LDA predicts that trigonal ordered Ga<sub>0.5</sub>Al<sub>0.5</sub>N (space group P3m1) (uniaxial [11-20] strain of -1.5%) has a static relative permittivity of 9.0. r2SCAN gives YSc2AlN4 (space group R3m) a static relative permittivity of 41.8. PBE gives trigonal Al1 N3 Sc1 Y1 (space group P3m1) a static relative permittivity of 44.7. PBEsol predicts that K2NaAlF6 (space group Fm-3m) (+1% biaxial strain in the (111) plane) has a static relative permittivity of 7.8. PBEsol gives cubic CsBr (cesium bromide) (space group Fm-3m) (fixed RbBr cell) a static relative permittivity of 4.8. Measurements on unstrained CsBr (Pm-3m) find a static permittivity of 6.66 (290 K). PBEsol predicts that cubic ordered Mg<sub>0.75</sub>Cd<sub>0.25</sub>O (space group Pm-3m) (under biaxial strain of +1% in the (001) plane) has a static relative permittivity of 20.2. PBEsol predicts that orthorhombic SiO<sub>2</sub> (silica) (space group Fddd) (+1% (001) biaxial strain, out-of-plane dimension fixed) has a static relative permittivity of 4.5. When unstrained SiO2 (amorphous, fused silica) is measured, the static permittivity is 3.78. PBE+D3(BJ) predicts that CdI2-type magnesium bromide (+1% (0001) biaxial strain, out-of-plane dimension fixed) has a static relative permittivity of 6.3. PBEsol gives TaNbN2 (space group Imm2) (remark: doubtful) a static relative permittivity of 25.6. PBE gives antifluorite rubidium sulfide (at 6 GPa) a static relative permittivity of 5.1. PBEsol predicts that trigonal SnO<sub>2</sub> (tin dioxide) (space group P3<sub>2</sub>21) has a static relative permittivity of 8.5. When SnO2 (cassiterite, P42/mnm) is measured, the static permittivity is 14 (natural mineral grains). revPBE predicts that rock-salt rubidium iodide (space group Fm-3m) has a static relative permittivity of 6.8. As measured, it has a static permittivity of 4.91 (290 K). PBE gives orthorhombic ordered W<sub>0.5</sub>Mo<sub>0.5</sub>O<sub>3</sub> (space group Amm2) (at 1.5 GPa) a static relative permittivity of 174.4. PBE gives C (space group Fd-3m) (-0.5% biaxial strain in the (001) plane) a static relative permittivity of 5.8. Measurements on unstrained C (diamond, Fd-3m) find a static permittivity of 5.68. PBE gives tetragonal ZnO (zinc oxide) (space group P4<sub>2</sub>/mnm) (under biaxial strain of +1% in the (001) plane) (remark: doubtful) a static relative permittivity of 10.4. Measurements on unstrained ZnO (wurtzite, P63mc) find a static permittivity of 9. PBE gives wurtzite aluminum arsenide (space group P6<sub>3</sub>mc) a static relative permittivity of 11.5. In the lab, AlAs (F-43m) shows a static permittivity of 10.06 (300 K, derived from the measured refractive index). r2SCAN gives ScGa2Al3N6 (space group P3m1) a static relative permittivity of 9.7. PBEsol predicts that cubic TiSiO<sub>4</sub> (titanium orthosilicate) (space group F-43m) has a static relative permittivity of 4.9. When Ti0.5Si0.5O2 (alloy) is measured, the static permittivity is 23 (sol-gel film calcined at 600 C, 0.5 kHz to 13 MHz, approximate). LDA predicts that hexagonal In1 O3 Sc1 (space group P6<sub>3</sub>/mmc) has a static relative permittivity of 15.8. PBEsol gives rhombohedral LiAlS<sub>2</sub> (lithium aluminum disulfide) (space group R3m) a static relative permittivity of 8.1. PBEsol predicts that B1 cesium hydride has a static relative permittivity of 9.7. PBE gives α-cesium chloride (under biaxial strain of -1.5% in the (001) plane) a static relative permittivity of 9.3. Experimentally, unstrained CsCl (Pm-3m) has a static permittivity of 7.2. PBE predicts that monoclinic Al1 B2 Ga1 N4 (space group Pm) has a static relative permittivity of 10.9. PBE+D3(BJ) predicts that trigonal S1 Se1 Zr1 (space group P3m1) (remark: doubtful) has a static relative permittivity of 43.7.